DFT results

hexagonal Be₂N₂Zn (P6₃mc); HSE06; theoretical Eg^dir: 3.67 eV
rhombohedral lutetium oxide fluoride (LuOF) (R3̄m); HSE06; theoretical Eg^dir: 6.96 eV; crystallographic density Dx: 9.28 g/cc; ΔE vs. competing phases: 29 meV atom⁻¹
monoclinic lead orthophosphate (Pb₃(PO₄)₂) (Cm); PBE; theoretical Eg^dir: 3.55 eV
orthorhombic CaGeRa (Pnma); HSE06; theoretical Eg^dir: 0.69 eV
CsRb2LiCl4 (P4/mmm); HSE06; theoretical Eg^dir: 6.40 eV
tetragonal CoO₂Rb₂ (I4/mmm); r2SCAN+rVV10; theoretical Eg^dir: 1.31 eV
tetragonal CoCsO₂ (I4₁22); r2SCAN+U; theoretical Eg^dir: 1.61 eV
cubic Cl₆LiScTl₂ (Fm3̄m); r2SCAN+rVV10; theoretical Eg^dir: 4.19 eV
trigonal F₆KLiSi (P312); HSE06; theoretical Eg^dir: 9.80 eV
rhombohedral calcium silicofluoride (CaSiF₆) (R3̄m); HSE06; theoretical Eg^dir: 9.85 eV; crystallographic density Dx: 3.43 g/cc [expt.: CaSiF6 (phase not stated): density 2.66 g/cm³ (291 K)]
tetragonal FeKSb (P4/nmm); r2SCAN+rVV10; theoretical Eg^dir: 0.67 eV
orthorhombic Ba₂Lu₂O₅ (Cmcm); HSE06; theoretical Eg^dir: 4.07 eV; crystallographic density Dx: 7.92 g/cc; ΔE vs. competing phases: 96 meV atom⁻¹
NaMn3O6 (P1); r2SCAN; theoretical Eg^dir: 1.31 eV
tetragonal AuF₄Tl (I4/mcm); HSE06; theoretical Eg^dir: 3.74 eV; crystallographic density Dx: 6.59 g/cc
trigonal BrCdCl (P3̄m1); HSEsol; theoretical Eg^dir: 4.23 eV; crystallographic density Dx: 4.47 g/cc; ΔE vs. competing phases: 6 meV atom⁻¹
triclinic AlCsO₆Ti₂ (P1̄); r2SCAN+rVV10; theoretical Eg^dir: 3.52 eV
triclinic Cl₄SSe₃Ti₃ (P1); HSEsol; theoretical Eg^dir: 0.90 eV; crystallographic density Dx: 3.53 g/cc; ΔE vs. competing phases: 48 meV atom⁻¹
monoclinic BaO₆Ra₂U (P2₁/c); HSE06; theoretical Eg^dir: 4.06 eV
LiGaSe2 (I-42d); HSE06; theoretical Eg^dir: 3.24 eV [expt.: band gap 3.4 eV (powder, optical band gap)]
orthorhombic calcium yttrium aluminate (CaYAlO₄) (Cmc2₁); r2SCAN; theoretical Eg^dir: 4.37 eV
orthorhombic Al₂Cs₃H₅ (Amm2); HSE06; theoretical Eg^dir: 1.26 eV; crystallographic density Dx: 2.79 g/cc; ΔE vs. competing phases: 34 meV atom⁻¹
Rb2AgAs7 (R3); HSEsol; theoretical Eg^dir: 2.02 eV; crystallographic density Dx: 4.17 g/cc
rhombohedral lutetium oxide chloride (LuOCl) (R3̄m); PBE; theoretical Eg^dir: 4.90 eV
rhombohedral Ac₂MnNiO₆ (R3̄); B3LYP; theoretical Eg^dir: 3.81 eV; crystallographic density Dx: 8.84 g/cc
monoclinic AuPTe (P2₁); HSE06; theoretical Eg^dir: 1.19 eV
trigonal BaSc₂Se₆Zr (P312); HSE06; theoretical Eg^dir: 2.40 eV
tetragonal CsN₂Ta (I4̄2d); r2SCANh; theoretical Eg^dir: 3.27 eV; theoretical SOC-corrected band gap: 3.15 eV; crystallographic density Dx: 6.70 g/cc; ΔE vs. competing phases: -248 meV atom⁻¹ [expt.: CsN2Ta (Fd-3m): band gap 2.2 eV (powder, diffuse reflectance)]
orthorhombic chromium orthoniobate (CrNbO₄) (Pnc2); HSE06; theoretical Eg^dir: 3.61 eV [expt.: CrNbO4 (alloy, P42/mnm): band gap 2.39 eV (UV-vis diffuse reflectance)]
beta-dipotassium ditelluride; HSE06; theoretical Eg^dir: 1.45 eV
cubic BiRhTh (F4̄3m); HSE06; theoretical Eg^dir: 1.08 eV
SrCaS2 (P4/mmm); HSEsol; theoretical Eg^dir: 3.26 eV; crystallographic density Dx: 3.22 g/cc; ΔE vs. competing phases: 30 meV atom⁻¹
spinel CdSe₄Y₂; HSE06; theoretical Eg^dir: 1.48 eV